Computed values

According to the RPA on formation and cohesion (on PBEsol's orbitals), InSbS₃ (Pnma) has a cohesive energy by the RPA of 3.13 eV per atom and a formation energy by the RPA of -0.51 eV per atom.
At the HSE06 level, AlKSiS₄ (I-4) shows a calculated least direct gap of 5.12 eV, a density of 2.00 g/cm³ and an energy above competing phases of 60 meV/atom.
According to r²SCAN+U, Sr2CoO2(BO3) (P1) has a volume of 12.1 Å³/atom.
According to HSE06, Gd₄KO₂N₃ (R-3m) has a volume of 15.9 Å³/atom.
At the r2SCAN level, CrRuO4 (I41md) shows a net moment of 0.37 μB/atom.
According to HSE06, Ca₂NaP (R-3m) has a net moment of 0.00 μB/atom.
According to r2SCAN, MoSc₂B₄ (Imm2) has a net moment of 0.00 μB/atom.
At the PBE level, L12 Ga₃Sc shows a calculated band gap of 0.00 eV. Measurements on Ga3Sc (Pm-3m) find a band gap of 0 eV (a metal, no gap).
At the r2SCAN level, Mo₃K₂Se₇ (P321) shows a net moment of 0.00 μB/atom.
At the HSE06 level, Lu2HgF8 (C2/m) shows a volume of 12.6 Å³/atom.
According to r2SCAN, HgF (mercurous fluoride) (I4/mmm) has a bulk modulus of 46 GPa.
At the r2SCAN level, LiBO₂ (lithium metaborate) (I-42d) shows a shear modulus of 120.7 GPa and a Young's modulus of 293 GPa.